Within HSE06+D3(BJ), C₂H₅N₇O₄ (P2₁/c, #14) (0.5 GPa) is found to have a calculated band gap of 3.42 eV.
Ga₁₀CoLa₂ (I4/mmm, #139) was studied in r²SCAN, where its calculated band gap equals 0.00 eV.
Within HSE06, Zr₂TiHfO₂ (P1, #1) (3 GPa) is found to have a calculated band gap of 0.00 eV.
PbCd2SeTe2 (P3m1) was studied in HSE06, where its calculated band gap equals 1.42 eV.
GaMn₁₆Ge (C2/m, #12) was studied in HSEsol, where its calculated band gap equals 0.00 eV.
Within SCAN+rVV10, rhombohedral antimony telluride (R3̄m, #166) (+3.38% [11̄00]/[0001] shear strain) is found to have a calculated band gap of 0.00 eV. Experiment gives unstrained Sb2Te3 (layered quintuple-layer structure, R-3m) a band gap of 0.2 eV (scanning tunneling spectroscopy).
C₇H₇IN₂O (P1̄, #2) was studied in RS-DDH, where its calculated band gap equals 4.11 eV.
Within HSE06, Al₄GaN₂As₃ (I4̄m2, #119) is found to have a calculated band gap of 1.83 eV.